{"formula": "Pb6Sn2Se3Te5", "sg": "Amm2", "case": "+0.5% biaxial strain in the (001) plane", "xc": "DFT-LDA", "calculated band gap [eV]": 0.00}
{"formula": "W2S3Se", "sg": "P3m1", "xc": "revPBE", "calculated band gap [eV]": 0.99}
{"formula": "MgZnAsCl", "case": "2D sheet", "xc": "PBE+U", "calculated band gap [eV]": 0.98}
{"formula": "HgTe", "sg": "P3221", "case": "+0.75% biaxial strain in the (0001) plane", "xc": "GW (G0W0 from PBE)", "calculated band gap [eV]": 0.71, "experimental value": "unstrained HgTe (F-43m): band gap = 0.0 eV (300 K)"}
{"formula": "LaAl3C3", "sg": "P6_3/mmc", "case": "P = 6 GPa", "xc": "rev-vdW-DF2", "calculated band gap [eV]": 0.00}
{"formula": "B2NAs", "sg": "P-6m2", "xc": "GFN1-xTB (tight binding)", "remark": "doubtful: it relaxed to a cell whose proportions differ from the given one's by over 8%", "calculated band gap [eV]": 0.00}
{"formula": "B2 cesium iodide", "xc": "hybrid DFT (HSE06)", "calculated band gap [eV]": 4.68, "experimental value": "band gap = 6.2 eV"}
{"formula": "NiCuAl", "sg": "Fmmm", "xc": "DFT (PBEsol)", "calculated band gap [eV]": 0.00}